Computed values

Crystal & Space group & System & Functional & Remark & Result & measured \\
\hline
calcite-type CdCO3 & - & - & MACE-MPA-0 (machine-learned potential) & - & volume 12.0 Å^3/atom & volume = 11.39 Å³/atom (diffraction) \\
ordered Mg0.5Zn0.5SnO3 & No. 6 & 1 + 1 superlattice & SevenNet-0+D3(BJ) (machine-learned potential) & - & ΔEf -1.78 eV/atom & - \\
rutile VO2 & - & - & GGA-PBE & doubtful: it includes the strain energy of another functional's geometry & ΔEf -2.44 eV/atom & formation enthalpy = -713 kJ/mol, or -2.46 eV/atom (tetragonal) \\
MnBi2Te4 & - & two-dimensional (2D) nanosheet, two layers, parallel, Te over Te & LDA & - & ionization potential 4.78 eV & - \\
ordered GaSe0.5S0.5 & - & two-dimensional (2D) nanosheet, two layers, parallel, S over Se & PBE+D3(BJ) & - & bilayer binding energy 0.196 J/m2 & - \\
Ni6GaGe & No. 123 & 1 + 1 superlattice & LDA & - & largest on-site spin moment 0.014 Bohr magnetons & - \\
TaWSe4 & No. 187 & - & PBE+D3(BJ) & - & volume 20.5 Å^3/atom & - \\
ordered TlAl0.5Ga0.5SeTe & No. 160 & 2 + 2 superlattice & LDA & - & volume 29.2 Å^3/atom & - \\
Ge2Sb2S5 & - & two-dimensional (2D) nanosheet, two layers, parallel, S over a deeper S & LDA & - & E_vac − E_CBM 5.17 eV & - \\
ordered Hf0.5Zr0.5CrCN & No. 156 & 2 + 2 superlattice & GGA-PBEsol & - & D_calc 8.328 g cm⁻³; mean distance to the closest neighbouring atom 2.136 Å; unit cell dimension a 3.024 Å; lattice parameter c 21.44 Å; mean bond length at the Zr site for 6-fold coordination 2.304 Å; mean bond length at the Hf site for 6-fold coordination 2.263 Å & - \\
CoNiPtCu3 & No. 156 & 1 + 1 superlattice & EAM (force field) & - & volume 11.9 Å^3/atom & - \\
LaYGe4 & No. 191 & 2 + 2 superlattice & GGA-PBE & - & N(E) within ~0.4 eV of EF 0.528 states/eV per atom & - \\
ZrPdSi2 & Pmn21 & - & LAK & - & N(E) within ~0.4 eV of EF 0.290 states/eV per atom & - \\
Fe2MnNiB4 & No. 6 & 1 + 1 superlattice & SevenNet-0 (machine-learned potential) & - & Hill-averaged shear modulus GH 76.86 GPa; Young's modulus (Voigt–Reuss–Hill average) 207.4 GPa; maximum phonon frequency at Γ (simulation cell) 721.0 cm^-1 & - \\
WFe2Al & No. 225 & - & GGA-PBEsol & - & magnetic moment per atom 0.22 μB per atom & - \\
CdI2 & - & two-dimensional (2D) nanosheet, two layers, parallel, I over I & HSE06@PBE & - & calculated band gap 3.20 eV & - \\
ordered Mo0.5W0.5SSe & No. 187 & 1 + 1 superlattice & GW (G₀W₀@PBE) & - & calculated band gap 1.06 eV & Mo0.5W0.5SSe (alloy, P63/mmc): optical gap = 1.74 eV (nanostructure, UV-Vis absorbance) \\
TiNbCuRuAl4 & No. 25 & 1 + 1 superlattice & LAK & doubtful: it includes the strain energy of another functional's geometry & ΔEf -0.35 eV/atom & - \\
SnSe2 & No. 122 & - & GGA-PBEsol & - & ΔEf -0.26 eV/atom & SnSe2 (P-3m1): formation enthalpy = -124.7 kJ/mol, or -0.4308 eV/atom (298 K) \\
hexagonal Na3P & - & - & r2SCAN+D3(BJ) & doubtful: it includes the strain energy of another functional's geometry & ΔEf -0.49 eV/atom & formation enthalpy = -32 kcal/mol, or -0.347 eV/atom (Na3As type) \\
TaS2 & - & two-dimensional (2D) nanosheet, two layers, parallel, S over a deeper S & LDA & - & work function Φ 5.34 eV & - \\
HfZrCN & No. 187 & 2 + 2 superlattice & GGA-PBEsol & - & N(E) within ~0.4 eV of EF 0.245 states/eV per atom & - \\
Ir2Au3 & No. 71 & - & MACE-MPA-0 (machine-learned potential) & - & ΔEf 0.44 eV/atom & - \\
InGaAl2As3Sb & P1 & 1 + 1 superlattice & HSE06@PBE & - & calculated band gap 1.27 eV & - \\
ordered TiTa0.5Nb0.5Ru2 & No. 123 & - & MACE-MPA-0 (machine-learned potential) & - & ΔEf -0.52 eV/atom & - \\
Sb & P6/mmm & - & TPSS & - & calculated band gap 0.00 eV & Sb (amorphous): band gap = 0.1 eV \\
bcc V & - & - & LDA & - & N(E) within ~0.4 eV of EF 1.623 states/eV per atom & - \\
MoS2 & - & sheet & r2SCAN+rVV10 & - & ionization potential 6.14 eV & - \\
PbSnSTe & No. 160 & - & PET-OMat-S (machine-learned potential) & - & volume 30.0 Å^3/atom & - \\
Mg2ZnCdHg2Te6 & No. 25 & 1 + 1 superlattice & GGA-PBEsol & - & electron band mass 0.06 m_0 & - \\
ordered Ba1.5Sr0.5Sb & No. 71 & - & GGA-PBE & - & volume 42.9 Å^3/atom & - \\
Ti4Ag2LiCu & No. 99 & 1 + 1 superlattice & MACE-MPA-0 (machine-learned potential) & - & elastic modulus C44 38.60 GPa & - \\